According to DFT-r2SCAN, tetragonal Cu16CdFe7Sn8Se32 (I-42m) has a Debye velocity v_D of 2.30 km/s, a maximum sound velocity over all directions of 4.43 km/s, a speed of the slowest acoustic mode in its slowest direction of 1.55 km/s, an acoustic impedance Z (polycrystal) of 23.1 MRayl and a Cahill–Watson–Pohl κ_L,min at T = 300 K of 0.54 W/(m K).

Experimentally, Cu3SbSe4 (I-42m) has a mean speed of sound of 2.256 km/s (polycrystal, 96.6% dense, 295 K, from measured longitudinal and transverse sound velocities). At the r²SCAN+rVV10 level, tetragonal Cu3SbSe4 (I-42m) shows a Debye velocity v_D of 2.22 km/s, a maximum sound velocity over all directions of 4.37 km/s, a speed of the slowest acoustic mode in its slowest direction of 1.57 km/s, an acoustic impedance Z (polycrystal) of 24.2 MRayl and a Cahill–Watson–Pohl κ_L,min at T = 300 K of 0.54 W/(m K).

At the r²SCAN+rVV10 level, monoclinic MgAl(HPO4)(PO4)·2H2O (P2_1) shows a Debye velocity v_D of 4.08 km/s, a maximum sound velocity over all directions of 6.70 km/s, a speed of the slowest acoustic mode in its slowest direction of 3.24 km/s, an acoustic impedance Z (polycrystal) of 15.5 MRayl and a Cahill–Watson–Pohl κ_L,min at T = 300 K of 1.36 W/(m K).